[LDA] Re2SSe3 (P3m1) (remark: doubtful: it includes the strain energy of another functional's geometry): formation energy = -0.2 eV/atom
[HSE06@PBE] K2TeBr3I3 (R3m, No. 160): theoretical smallest direct gap = 2.512 eV
[PBEsol] ZrHfO4 (P21/m) (remark: doubtful): hole mass (harmonic mean over directions) = 1.443 m_e
[PBE] GeHf2O6 (C222, No. 21), -2% (100) biaxial strain: energy relative to the unstrained cell = 4.402 meV/atom, mean in-plane stress, positive in tension = -1.482 GPa
[LDA] titania (P63/mmc, No. 194): volume = 24 Å³/atom; vs measured: TiO2 (P42/mnm): volume 10.39 Å³/atom (diffraction)
[LDA] LiCoNbO4 (P4322, No. 95): net magnetic moment = 0.4 μB/atom
[MACE-MPA-0 (machine-learned potential)] LiZn7 (P-6m2, No. 187): lowest optical phonon at the zone centre (negative if imaginary) = 31.93 cm⁻¹
[SCAN] PdNiSn2 (Pmn21, No. 31) (remark: doubtful: it includes the strain energy of another functional's geometry): formation energy = -0.3 eV/atom
[PBE] IrRh (P4/mmm): volume = 14 Å³/atom
[WC] HfSiN2 (P4/mmm, No. 123): volume = 11 Å³/atom
[PBE+U] Ni4Mn3SnO12 (Im-3): net magnetic moment = 0.8 μB/atom
[GFN1-xTB (tight binding)] boron arsenide (P63/mmc, No. 194), +1.5% (0001) biaxial strain: energy relative to the unstrained cell = 12.62 meV/atom, mean in-plane stress, positive in tension = 7.526 GPa